First-principles data

With revPBE+D3(BJ), we obtain for a two-dimensional crystal of rhombohedral InGaSe$_{2}$ (space group R3m) (3 layers) a cleavage energy of 0.5 J m⁻².
With PBE, we obtain for a two-dimensional crystal of InCrFe$_{2}$O$_{4}$Cl$_{4}$ (remark: not the ground state) a density of states N(E) averaged over approximately E$_{F}$ ± 0.4 eV of 0.419 states/eV per atom, a spin polarization near E$_{F}$ of -21.28 %, a largest single-site spin moment (m$_{max}$) of 3.548 μ_B and an E$_{mix}$ (reference: InCr$_{3}$O$_{4}$Cl$_{4}$ and InFe$_{3}$O$_{4}$Cl$_{4}$ sheets of the same type) of -7.159 meV per atom.
Calculations on Ta4Cr3WN8 (space group P-6m2) with MS2 yield a density of states N(E) averaged over approximately E$_{F}$ ± 0.4 eV of 0.264 states/eV per atom, a spin polarization near E$_{F}$ of 70.92 % and a largest single-site spin moment (m$_{max}$) of 1.470 μ_B.
With revTPSS, we obtain for the (11-20) facet of trigonal Cd$_{2}$PI (space group P3m1) (10.9 Å film) (remark: doubtful: it includes the strain energy of another functional's geometry) a surface energy γ of 0.2 J m⁻².
With PET-OMat-S (machine-learned potential), we obtain for the (111) facet of alpha′-Ag$_{3}$In (9.6 Å film) a surface energy γ of 0.6 J m⁻².
Calculations on monoclinic SnGeCSi$_{5}$ (space group Cm) with LDA yield a density of states N(E) averaged over approximately E$_{F}$ ± 0.4 eV of 0.157 states/eV per atom.
In experiments on OsSi (P213), the band gap is 0.34 eV (cubic FeSi type, 300 K). Calculations on B20 OsSi with HSE06 yield a theoretical widest gap in the density of states around E$_{F}$ of 1.248 eV and a theoretical occupied-unoccupied gap of 1.248 eV.
Calculations on Sb substituting for Sn in TiSnS3Se (space group P3m1) (1 in 4) with r2SCAN+rVV10 (remark: doubtful: it includes the strain energy of another functional's geometry) yield a substitution energy of 1.2 eV.
Calculations on the (11-20) surface of Hg2SSe (space group P3m1) (4.3 Å film) with HSEsol yield a CBM depth below vacuum of 4.0 eV.
Calculations on the (001) facet of orthorhombic WGeSi (space group Cmcm) (4.6 Å film) with PBE yield a ⟨d$_{NN}$⟩ of 2.555 Å, a distance between the top and bottom atomic planes of the slab of 3.580 Å and a smallest interatomic separation of 2.490 Å.
Calculations on orthorhombic SnSi$_{3}$ (space group Fmm2) with r2SCAN yield a volume per atom of 25 Å^3/atom.
As measured, GaN (P63mc) has an ionisation energy of 7.5 eV (p-type; sum of electron affinity and band gap). With PBE0@PBE, we obtain for the (10-10) facet of wurtzite GaN (11.0 Å film) an E$_{vac}$ − E$_{VBM}$ of 6.9 eV.
Measurements on PdSe2 (puckered pentagonal layered, Pbca) find a work function of 4.88 eV (film, 20 layers, Kelvin probe force microscopy). With PBE, we obtain for the (100) facet of orthorhombic PdSe$_{2}$ (space group Pbca) (15.8 Å film) an E$_{vac}$ − E$_{F}$ of 4.9 eV.
Calculations on the (11-20) facet of hexagonal LiCuS (space group P6$_{3}$/mmc) (3.9 Å film) with revPBE+D3(BJ) yield an E$_{vac}$ − E$_{VBM}$ of 3.9 eV.
With PBE, we obtain for the (11-20) facet of trigonal Mg$_{2}$PCl (space group P3m1) (4.0 Å film) an E$_{vac}$ − E$_{VBM}$ of 5.1 eV.
Calculations on Pb on the Ga site (PbGa) (next to 1 In and 3 Se) in trigonal In$_{2}$Ga$_{2}$SSe$_{3}$ (space group P3m1) (under +1% of biaxial strain in the (0001) plane (on the ordered crystal's own axes), 1 in 8) with r2SCAN+rVV10 yield a substitution energy of 1.5 eV.
Calculations on a two-dimensional crystal of WZrS$_{3}$Se with PBEsol (remark: doubtful) yield an E$_{vac}$ − E$_{F}$ of 5.8 eV.
With PBEsol, we obtain for the (110) facet of B2 CoFe (11.9 Å film) a ⟨d$_{NN}$⟩ of 2.402 Å, a distance between the top and bottom atomic planes of the slab of 10.02 Å and a smallest interatomic separation of 2.338 Å.
Calculations on monoclinic NaN$_{3}$ (space group C2/m) with PBEsol yield a smallest interatomic separation of 1.182 Å.
With PBE, we obtain for the (100) facet of orthorhombic TaMo (space group Cmmm) (9.7 Å film) an E$_{vac}$ − E$_{F}$ of 3.9 eV.
Calculations on a neutral vacancy on the Zr sublattice ($\mathrm{v_{Zr}}$) in C15 ZrV$_{2}$ (space group Fd-3m) (24-atom cell) with r2SCAN yield an average nearest-neighbor outward relaxation at the defect site of 0.106 Å and a maximum host-atom displacement of 0.206 Å.
Calculations on the (11-20) facet of rhombohedral AlBN$_{2}$ (space group R3m) (7.1 Å film) with HSE06@PBE yield a CBM depth below vacuum of 2.4 eV.
Calculations on a neutral Ti vacancy in HfZr2TiO8 (space group I-4) (48-atom cell) with r2SCAN+D3(BJ)-ATM yield a total spin moment m$_{s}$ of the cell of 4 μ_B and a largest single-site spin moment (m$_{max}$) of 0.755 μ_B.
With GLLB-SC, we obtain for trigonal In$_{3}$P$_{2}$As (space group P3m1) a theoretical band gap E$_{g}$ of 0.7 eV.
With PBE, we obtain for the (001) facet of cubic Cu (space group Fm-3m) (10.7 Å film) a density of states N(E) averaged over approximately E$_{F}$ ± 0.2 eV of 0.293 states/eV per atom.
Calculations on the (110) facet of tetragonal TiHfCN (space group P4/mmm) (8.9 Å film) with PBE yield a theoretical band gap E$_{g}$ of 0.0 eV.
With PBE+D3(BJ), we obtain for a sheet of BiSbSTe2 (space group R3m) (1 layer) a theoretical minimum direct band gap of 1.216 eV.
Calculations on a two-dimensional crystal of W$_{2}$Te$_{3}$S with HSE06 yield a theoretical band gap E$_{g}$ of 1.5 eV.
Calculations on the neutral H interstitial ($\mathrm{H_{i}}$) in tetragonal AgInCr$_{2}$O$_{8}$ (space group I-4) (24-atom cell) with PBE+U (remark: doubtful) yield a total spin moment m$_{s}$ of the cell of 1 μ_B and a largest single-site spin moment (m$_{max}$) of 1.076 μ_B.
With PBE+D3(BJ), we obtain for P on the S site (PS) (next to 1 Sn and 2 Zr) in monoclinic ZrSnS$_{4}$ (space group P2/m) (1 in 16) a mean dopant–neighbour distance over the 3 closest atoms of 2.474 Å and a per-atom volume change ΔV/V$_{0}$ of -0.070 %.
With PBE, we obtain for the (010) facet of orthorhombic SiSn (space group Imm2) (11.1 Å film, hydrogen-capped) a theoretical band gap E$_{g}$ of 0.7 eV.
With PET-OMAD-S (machine-learned potential), we obtain for hexagonal TiTaSi$_{2}$ (space group P-6m2) a G$_{Hill}$ of 72.48 GPa, a Hill-averaged Young's modulus of 189.2 GPa, an elastic modulus C$_{11}$ of 203.7 GPa, an elastic modulus C$_{12}$ of 152.4 GPa, an elastic modulus C$_{13}$ of 94.13 GPa and an elastic modulus C$_{33}$ of 385.9 GPa.